Calculated properties

Crystal; Space group; Case; Method; IP [eV]; experiment
α-GeSe; Pnma; sheet, 3 layers; DFT-PBE; 4.5; GeSe (orthorhombic layered, Pnma): ionisation energy 5.48 eV (XPS)